* pilsenite (Bi₄Te₃), (11-20) face, 8.9-Å-thick slab: HSEsol electron affinity 4.06 eV
* M-type LuTaO4 in C2/c, (010) surface, 5.4 Å film: GGA-PBE ionization potential 7.16 eV
* tetragonal In₂AlAs₃ in I-4m2, tetragonal: GGA-PBE volume 27.4 Å³ per atom
* monoclinic MgCdZn₂O₄ in Pm, monoclinic: GGA-PBEsol energy of mixing from CdZnO2 and MgZnO2 in the P3m1 structure -1.968 meV/atom
* Li2AgSn2 in I41/amd: GGA-PBEsol density of states within about 0.2 eV of the Fermi level 0.245 states/eV per atom
* MoW3S8 in R3m, sheet, 1 layer: PBE+D3(BJ) ionization potential 5.71 eV
* CsCl-type ruthenium monosilicide, Ga atom occupying a Si lattice site (Ga_Si), substituted fraction x = 1/16: GGA-PBE substitution energy 0.40 eV
* WGeSi in Cmcm, (100) surface, 9.2 Å film: GGA-PBEsol work function 4.48 eV
* chromium arsenide, (010) film, ~7 Å thick, outermost As replaced by Sb: LDA work function 4.98 eV
* monoclinic NaLiAl₂O₄ in C2/m, monoclinic, (010) face, 4.3-Å-thick slab: GGA-PBE (remark: doubtful: it includes the strain energy of another functional's geometry) surface energy 1.84 J/m²
* orthorhombic ZrTiSi₄ in F222, orthorhombic, (110) face, 4.3-Å-thick slab: GGA-PBE (remark: doubtful) density of states within about 0.2 eV of the Fermi level 0.438 states/eV per atom
* monoclinic Li₉Al₄ in C2/m, monoclinic, (001) face, 15.5-Å-thick slab: GGA-PBEsol mean distance to the nearest neighbour 2.694 Å, distance between the film's outermost nuclei 15.20 Å, shortest distance between two atoms 2.633 Å
* rhombohedral manganese selenide in R-3m, rhombohedral: GGA-PBE largest spin moment on one atom 4.164 μB
* tetragonal protactinium diantimonide in P4/nmm, tetragonal, (100) face, 8.6-Å-thick slab: MACE-MPA-0 (machine-learned potential) surface energy 0.95 J/m²
* Ca2PdCd, (010) film, about 8 Å thick (on the ordered crystal's own axes): rVV10 work function 3.09 eV
* trigonal Ag₄ClI₃ in P3m1, trigonal, neutral Cl-on-I antisite defect (Cl_I) (site 2 of 3), 32-site supercell: HSE06@PBE computed widest gap near the Fermi level 2.195 eV, computed gap between filled and empty levels 2.195 eV
* famatinite-type Cu₃SbSe₄: GGA-PBE lattice constant a 5.734 Å, lattice constant c 11.41 Å [measured: a = 5.65, c = 11.24 Å (polycrystal, 97.8% dense, powder XRD)]
* orthorhombic Cs₃VCr₂F₁₂ in Amm2, orthorhombic: r²SCAN net magnetic moment 0.44 μB per atom
* MoW3Te8 in Pm, neutral Te vacancy (site 4 of 8), 24-atom cell: optB88-vdW density of states within about 0.4 eV of the Fermi level 0.392 states/eV per atom
* monoclinic InGaAl₄N₆ in Cm, monoclinic: revPBE computed band gap 2.35 eV
* trigonal Pt₂Ga₃ in P-3m1, trigonal, (0001) face, 20.9-Å-thick slab: GGA-PBEsol work function 4.44 eV
* aluminum antimonide, (110) face, 6.6-Å-thick slab: revPBE+D3 electron affinity 4.73 eV [measured: electron affinity 3.65 eV (single crystal, (110) face, photoelectric threshold minus gap)]
* tetragonal TiTaCo₆ in P4/mmm, tetragonal: MS2 density of states within about 0.4 eV of the Fermi level 0.593 states/eV per atom
* δ-tungsten mononitride in P-6m2, hexagonal, (11-20) face, 8.5-Å-thick slab: PET-OMAD-S (machine-learned potential) surface energy 1.86 J/m²
* monoclinic Ir₃Ni₂ in C2/m, monoclinic: GGA-PBEsol volume 12.7 Å³ per atom
* trigonal HfTiVN₃ in P3m1, trigonal, O atom occupying a N lattice site (O_N) (next to 3 Hf and 3 Ti), O doping level: 8.33%: LAK density of states within about 0.4 eV of the Fermi level 0.481 states/eV per atom
* monoclinic AuAl in P2₁/m, monoclinic, (010) face, 7.0-Å-thick slab: GGA-PBE density of states within about 0.4 eV of the Fermi level 0.333 states/eV per atom
* monoclinic ScGaAl₂N₄ in Pm, monoclinic, Zn atom occupying a Ga lattice site (Zn_Ga), substituted fraction x = 1/4: HSE computed widest gap near the Fermi level 3.502 eV, computed gap between filled and empty levels 0.586 eV, net spin moment of the cell 1 μB, largest spin moment on one atom 0.220 μB
* rock-salt LaSe in Fm-3m, (001) surface, 12.2 Å film: GGA-PBEsol (remark: doubtful: it includes the strain energy of another functional's geometry) surface energy 0.61 J/m²
* Sn₂Pt₂Se₃S₅, sheet: SevenNet-l3i5 (machine-learned potential) energy of mixing from SnPtS4 and SnPtSe4 as such sheets 9.955 meV/atom
* thortveitite-type indium germanate in C2/m, monoclinic, (110) face, 10.6-Å-thick slab: LDA electron affinity 6.30 eV
* monoclinic AlBN₂ in Cm, monoclinic, neutral missing B atom (V_B), 32-atom supercell, elemental reference states: MS2 (remark: doubtful: it includes the strain energy of another functional's geometry) formation energy 7.30 eV